{"formula": "CoNiCu3", "sg": "Cm", "xc": "EAM (force field)", "volume per atom [A^3/atom]": 11.5}
{"formula": "Co3N", "sg": "P6322", "xc": "SevenNet-0 (machine-learned potential)", "volume per atom [A^3/atom]": 9.8}
{"formula": "Cu-Ag-Al compound Cu4AgAl5", "sg": "No. 123", "xc": "HSEsol", "remark": "doubtful: it relaxed to a cell whose proportions differ from the given one's by over 8%", "volume per atom [A^3/atom]": 13.6}
{"formula": "Sc3SbSTe5", "sg": "No. 160", "xc": "r²SCAN+D3(BJ)", "volume per atom [A^3/atom]": 29.1}
{"formula": "Nb3MoSi2", "sg": "Fmm2", "xc": "r2SCAN", "volume per atom [A^3/atom]": 15.8}
{"formula": "zirconium vanadium carbide Zr5VC6", "sg": "No. 12", "case": "-0.75% (001) biaxial strain", "xc": "PET-OMat-S (machine-learned potential)", "volume per atom [A^3/atom]": 12.3}
{"formula": "Ti-Ag compound TiAg5", "sg": "No. 123", "xc": "EAM (force field)", "volume per atom [A^3/atom]": 17.3}
{"formula": "C34H44", "sg": "No. 2", "case": "at a pressure of 1.5 GPa", "xc": "PET-OMAD-S+D3(BJ) (machine-learned potential)", "volume per atom [A^3/atom]": 7.1, "experiment": "C34H44 (P-1) at ambient pressure: volume 8.63 Å³/atom (223 K, diffraction)"}
{"formula": "LaF3", "sg": "P63/mmc", "xc": "MACE-MPA-0 (machine-learned potential)", "volume per atom [A^3/atom]": 14.0, "experiment": "volume 13.70 Å³/atom (diffraction)"}
{"formula": "Zr4InSiC2", "sg": "P-6m2", "xc": "r2SCAN", "volume per atom [A^3/atom]": 17.3}
{"formula": "Au-Sn compound AuSn4", "sg": "No. 88", "xc": "MACE-MPA-0 (machine-learned potential)", "volume per atom [A^3/atom]": 26.6, "experiment": "AuSn4 (Aea2): volume 24.84 Å³/atom (diffraction)"}
{"formula": "Sn2GeSi5", "sg": "No. 44", "xc": "PBEsol", "volume per atom [A^3/atom]": 23.7}
{"formula": "CaPdO3", "sg": "P63mc", "xc": "HSE06", "volume per atom [A^3/atom]": 13.7}
{"formula": "plutonium hexaboride", "sg": "No. 123", "xc": "HISS", "volume per atom [A^3/atom]": 9.9, "experiment": "PuB6 (Pm-3m): volume 10.14 Å³/atom (diffraction)"}
{"formula": "lanthanum lutetium oxide", "sg": "No. 167", "xc": "r2SCAN", "volume per atom [A^3/atom]": 14.8}
{"formula": "scandium aluminum gallium nitride Sc2Al2GaN5", "sg": "No. 166", "xc": "PBEsol", "volume per atom [A^3/atom]": 9.7}
{"formula": "C10H8Br2F2Sb2Pt", "sg": "No. 2", "xc": "rVV10", "volume per atom [A^3/atom]": 13.6}
{"formula": "Zn3S2Te", "sg": "P63mc", "xc": "HSE06", "volume per atom [A^3/atom]": 22.8}
{"formula": "krypton", "sg": "No. 229", "xc": "LDA", "volume per atom [A^3/atom]": 38.6}
{"formula": "Cr-Sn compound CrSn2", "sg": "No. 180", "xc": "PBEsol", "volume per atom [A^3/atom]": 19.6, "experiment": "CrSn2 (Fddd): volume 19.68 Å³/atom (diffraction)"}
{"formula": "RbRuO2", "sg": "C2/c", "case": "at 1.5 GPa", "xc": "MACE-MPA-0 (machine-learned potential)", "remark": "doubtful: it relaxed to a cell whose proportions differ from the given one's by over 8%", "volume per atom [A^3/atom]": 20.1}
{"formula": "Hf5ZrZn2O2", "sg": "Amm2", "case": "at 4 GPa", "xc": "r2SCAN", "volume per atom [A^3/atom]": 15.9}
{"formula": "barium uranium chromium oxide Ba2UCrO6", "sg": "No. 123", "case": "ordering with P4/mmm symmetry, 67% of pairs unlike", "xc": "PBEsol", "volume per atom [A^3/atom]": 14.2}
{"formula": "HfPd2NiGe2", "sg": "P-4m2", "xc": "SevenNet-l3i5 (machine-learned potential)", "volume per atom [A^3/atom]": 15.9}
{"formula": "tantalum niobium palladium selenide TaNbPdSe6", "sg": "No. 8", "xc": "r²SCAN+rVV10", "volume per atom [A^3/atom]": 22.3}
{"formula": "Ba-Rh-Pd-Sn compound Ba2RhPdSn4", "sg": "No. 38", "case": "+1.5% (100) biaxial strain", "xc": "SevenNet-0 (machine-learned potential)", "volume per atom [A^3/atom]": 28.1}
{"formula": "Sc2Sn3", "sg": "Immm", "xc": "PET-MAD-S 1.6 (machine-learned potential)", "volume per atom [A^3/atom]": 24.3}
{"formula": "Lu-Co-Ir compound LuCoIr4", "sg": "No. 65", "case": "at a pressure of 10 GPa", "xc": "PBEsol", "volume per atom [A^3/atom]": 15.3}
{"formula": "Mn2FePt2CoAl2", "sg": "No. 115", "xc": "PET-OMat-S (machine-learned potential)", "volume per atom [A^3/atom]": 13.2}
{"formula": "C10H16N2O3Te4", "sg": "No. 15", "xc": "HSE06+D3(BJ)", "volume per atom [A^3/atom]": 12.6}
{"formula": "platinum(II) sulfide", "sg": "No. 225", "xc": "SOGGA", "volume per atom [A^3/atom]": 15.2, "experiment": "PtS (P42/mmc): volume 18.36 Å³/atom (diffraction)"}
{"formula": "Ba-Ga-Al-Sn compound Ba3GaAlSn2", "sg": "No. 44", "xc": "PET-MAD-S 1.6 (machine-learned potential)", "volume per atom [A^3/atom]": 35.5}